DFT results

r²SCAN run on Nb3WSe8, neutral selenium vacancy defect (site 3 of 4) in a sheet, supercell of 36 atoms finished: height between the outermost atoms = 3.454 Å, mean outward shift of the defect site's first shell of neighbours = 0.236 Å, largest shift of a host atom = 0.595 Å
SevenNet-0 (machine-learned potential) run on TiSn3S6Se2 (C2), neutral sulfur vacancy defect (site 1 of 3), 24-atom simulation cell, with respect to the elemental phases finished: formation energy = 0.70 eV
HSE06 run on (001)-oriented Hf2Sb surface (I4/mmm), 4.7 Å thick layer finished: calculated band gap = 0.00 eV
TASK run on AuGaTe2 (Ibam) finished: hole mass (harmonic mean over directions) = 0.357 m_e
LDA run on BaAlGaSe4 (Ama2) finished: hole mass (harmonic mean over directions) = 0.653 m_e
SCAN+rVV10 run on SnAsTe3, Pb substituting for As in a sheet, 1 in 7 (remark: doubtful: it includes the strain energy of another functional's geometry) finished: substitution energy = -0.16 eV
HSE03 run on RhSn4 (I41/acd), (110) surface, 6.6 Å film finished: calculated band gap = 0.00 eV
PBEsol+SOC run on Fe3Sn (Pm-3m) finished: net magnetic moment = 1.64 μB per atom [experiment: Fe3Sn (P63/mmc): net moment 1.7 μB/atom (at 2 K, by SQUID magnetometry, on a single crystal)]
MACE-MPA-0 (machine-learned potential) run on LiAg2NbSe4 (P-42m), neutral antisite selenium on the niobium sublattice, 32-atom simulation cell, with respect to the elemental phases finished: formation energy = 4.99 eV
PBEsol run on Ca3Ag2Zn2P4 (P-3m1), neutral Ag-on-P antisite (3-fold site), 33-atom cell, from the pure elements finished: formation energy = 3.06 eV
SevenNet-l3i5 (machine-learned potential) run on ZrIrAs (Imm2) finished: formation energy = -0.84 eV per atom
rVV10 run on Hf3PtSe8 (C2/m) finished: volume = 25.1 Å³ per atom